Calculated properties

## YNiGe3 (No. 65)
r²SCAN results
speed of sound for longitudinal waves: 5.40 km/s
transverse sound velocity: 3.16 km/s

## hcp Tm (No. 194)
rev-vdW-DF2 results
elastic stiffness coefficient c33: 96.0 GPa
elastic stiffness coefficient c44: 30.7 GPa
elastic stiffness coefficient c66: 31.4 GPa
measured: C33 81.5 GPa (ultrasonic velocities at room temperature), C44 28.2 GPa (ultrasonic velocities at room temperature)